Formula  Symmetry  System  Theory  Remark  Result  lab value
cadmoselite (cadmium selenide)  -  neutral Se vacancy, simulation box of 36 atoms  DFT (PBEsol)  -  mean outward displacement of first-shell atoms from the defect site -0.310 angstrom; maximum host-atom displacement Δr_max 0.747 angstrom  -
SnPb2S3  P-3m1  substitutional Au impurity at the Pb site, substituted fraction x = 1/8  PW91  -  theoretical E_LUMO − E_HOMO 0.000 eV  -
Ga7Te10  R32  neutral Te vacancy (site 1 of 5), Te-rich case, periodic cell with 34 atoms  optB88-vdW  doubtful: it includes the strain energy of another functional's geometry  formation energy 1.8 eV  -
HfGeSi4N8  P1  -  PET-MAD-S 1.6 (machine-learned potential)  -  B_0 209 GPa  -
ordered InP0.25As0.75  Amm2  substitutional Sn impurity at the As site (site 2 of 2), Sn doping level: 16.7%  DFT (LDA)  -  theoretical E_LUMO − E_HOMO 0.000 eV  -
In2Au4Rb  I4/mcm  neutral Au antisite on the In site, simulation box of 28 atoms  DFT (PBEsol)  -  DOS near E_F (about ±0.4 eV) 0.303 states/eV per atom  -
(10-11)-oriented CuMn4 surface  R-3m  4.2-Å-thick slab  DFT (PBE)  doubtful: it includes the strain energy of another functional's geometry  specific surface energy 3.1 J/m^2  -
NiCoSi4  R-3m  neutral Si vacancy (10-fold site), simulation box of 24 atoms  DFT (LDA)  -  DOS near E_F (about ±0.4 eV) 0.303 states/eV per atom  -
(111)-oriented cubic cerium dioxide surface  -  9.5-Å-thick slab  PBE+D3(BJ)  -  VBM depth below vacuum 6.3 eV  CeO2 (Fm-3m): ionisation energy 7.55 eV (film, (111) face, photoelectron spectroscopy)
ordered GeTe0.75Se0.25  -  2D sheet  DFT (PBE)  -  electron affinity 3.4 eV  -
Al6PAs5  Cm  neutral As vacancy (site 1 of 5), 24-atom cell, chemical potentials of the pure elements  PET-MAD-S 1.6 (machine-learned potential)  -  formation energy 4.2 eV  -
CuGaPCl  I212121  -  DFT (PBEsol)  -  theoretical widest gap in the density of states around E_F 0.703 eV; theoretical E_LUMO − E_HOMO 0.703 eV  -
(001)-oriented rock salt potassium fluoride surface  -  10.8-Å-thick slab  PBE+D3(BJ)  -  VBM depth below vacuum 6.0 eV  KF (Fm-3m): ionisation energy 10.44 eV (photoelectric threshold)
Ga2AlIn3Se4Te2  -  2D sheet  DFT (PBE)  doubtful  electron affinity 3.9 eV  -
MoSi2-type Au2Al  I4/mmm  (001) surface, 17.4 Å film  DFT (PBEsol)  -  E_vac − E_F 5.0 eV  -
ordered W0.5Mo0.5S2  Cm  2D sheet, N = 2 layers  PBE+D3(BJ)  doubtful  electron affinity 4.0 eV  -
ordered MoS1.5Se0.5  P21/m  -  r2SCAN+D3(BJ)  -  theoretical lowest direct bandgap 1.549 eV  -
CuCo2  C2/m  -  MEAM (force field)  without LO-TO splitting  top zone-centre optical mode 253 cm-1  -
Nb2Ta2As3P  P1  -  PET-MAD-S 1.6 (machine-learned potential)  -  speed of sound (shear waves, polycrystal) 3.117 km/s; Debye temperature derived from elastic moduli 400.5 K  -
BiYCd2O4Br2  Pm  substitutional S impurity at the Br site (2-fold site), S doping level: 25%  DFT (PBE)  -  theoretical widest gap in the density of states around E_F 2.492 eV; theoretical E_LUMO − E_HOMO 0.162 eV  -
GeSiO4  P21/c  (001) surface, 4.7 Å film  DFT (PBEsol)  -  VBM depth below vacuum 8.2 eV  -
(11-20)-oriented MoTiN2 surface  P-6m2  7.1-Å-thick slab  DFT (PBEsol)  -  mean nearest-neighbour distance 2.054 angstrom; height difference between the highest and lowest nuclei in the film 5.602 angstrom; shortest nearest-neighbor distance 1.965 angstrom  -
(0001)-oriented beta-silicon nitride surface  -  4.4-Å-thick slab  HSE06@PBE  -  theoretical E_gap 2.7 eV  bulk Si3N4 (amorphous): band gap 5.0 eV (approximate value)
AlInScN3  Cm  -  MACE-MPA-0 (machine-learned potential)  -  mean atomic volume 14 Å3/atom  -
(10-10)-oriented hexagonal diamond tin surface  P63/mmc  film thickness: 12.0 Å, termination: H  DFT (PBEsol)  -  VBM depth below vacuum 4.4 eV  -
La3In4I  I4/mcm  -  DFT (PBEsol)  -  mean atomic volume 29 Å3/atom  -
ordered Ge1.5Si1.5N4  Cc  substitutional In impurity at the Ge site (site 1 of 3), substituted fraction x = 1/6  SevenNet-0+D3(BJ) (machine-learned potential)  -  substitution energy E_sub 2.8 eV  -
ZrHf2Se3Te3  Cm  2D sheet, layer count 1  PBE+D3(BJ)  -  mean nearest-neighbour distance 2.738 angstrom; thickness between the outermost atoms 3.726 angstrom; a 3.816 angstrom; b-axis length 19.88 angstrom  -
K3SbSe4  R3c  P substituting for Se (4-fold site), 1 in 16  PET-OMat-S+D3(BJ) (machine-learned potential)  -  substitution energy E_sub 2.4 eV  -
Co2Fe  P-3m1  -  DFT (PBE)  -  a 2.514 angstrom; length of lattice vector c 6.195 angstrom; density ρ 8.507 g/cc; mean nearest-neighbour distance 2.487 angstrom; shortest nearest-neighbor distance 2.474 angstrom  -
ZrVMnOs  F-43m  (110) surface, 8.8 Å film  DFT (PBE)  doubtful  DOS near E_F (about ±0.2 eV) 1.084 states/eV per atom  -
SnGeSi2O8  Imm2  -  DFT (PBEsol)  -  formation energy per atom -2.2 eV atom⁻¹  -